First-principles data

* orthorhombic HfTi3CN (space group Amm2, #38), uniaxially strained by -2% along [100]: DFT-PBEsol volume 13.1 Å3/atom
* B1 ZnS: PET-OMat-S+D3(BJ) (machine-learned potential) enthalpy of formation -0.62 eV atom⁻¹; vs lab value: ZnS (sphalerite, F-43m): formation enthalpy = -205.98 kJ/mol, or -1.0674 eV/atom (298.15 K)
* monoclinic tungsten titanium oxide (WTiO4) (space group P2/c, #13): DFT-PBE a 4.741 angstrom, cell length b 5.644 angstrom, cell parameter along the c axis 4.894 angstrom, density 7.509 g/cm³, mean NN distance 1.946 angstrom, lattice parameter β (conventional cell) 93.03 degrees
* trigonal S (space group P3221, #154): DFT (LDA) (remark: doubtful: it relaxed to a cell whose proportions differ from the given one's by over 8%) calculated minimum direct energy gap 1.626 eV
* tetragonal palladium arsenide (PdAs2) (space group I4/mmm, #139), +2.4% (001) biaxial strain: LDA (VWN) DOS within ~0.2 eV of E_F 0.407 states/eV per atom, mean magnitude of the group velocity on the Fermi surface 7.936 10⁵ m/s
* rhombohedral scandium aluminum gallium oxide (Sc2AlGaO6) (space group R-3, #148), external pressure of 15 GPa: PBE0 calculated minimum direct energy gap 7.093 eV
* Ba8P4OH2 (space group I4/mmm): HSE03 calculated minimum direct energy gap 1.072 eV
* PtSeTe, free-standing 2D crystal, in-plane strain: +1%, biaxial: PBE+D3(BJ) (remark: doubtful) E_vac − E_F 4.98 eV
* rhombohedral LiAsF6 (space group R-3, #148), using the LiPF6 cell parameters: HSE06@PBE calculated minimum direct energy gap 8.014 eV
* Cs2TlFeF6 (space group Fm-3m): DFT-r2SCAN (remark: doubtful: it includes the strain energy of another functional's geometry) enthalpy of formation -2.71 eV atom⁻¹
* hexagonal tungsten molybdenum oxide (WMoO4) (space group P-6m2, #187): GW (G0W0 from PBE) calculated minimum direct energy gap 2.021 eV
* trigonal zirconium tungsten molybdenum sulfide (Zr2WMoS8) (space group P3m1, #156), uniaxially strained by +1.5% along [1-100], zero transverse strain: GFN1-xTB (tight binding) (remark: doubtful: it relaxed to a cell whose proportions differ from the given one's by over 8%) energy relative to the unstrained structure 1.821 meV per atom, σ (uniaxial, tension positive) 1.976 GPa
* CsHf2P2 (space group I4/mmm): PET-OMat-S (machine-learned potential) enthalpy of formation -0.74 eV atom⁻¹
* orthorhombic barium titanium oxide (BaTiO3) (space group Amm2, #38): DFT-PBE volume 13.6 Å3/atom; vs lab value: volume = 12.87 Å³/atom (diffraction)
* tetragonal Cs2FI (space group P4/mbm, #127): SevenNet-0 (machine-learned potential) volume 45.7 Å3/atom
* MgSnSi2O7 (space group C2): rigid-ion Morse (force field) volume 11.5 Å3/atom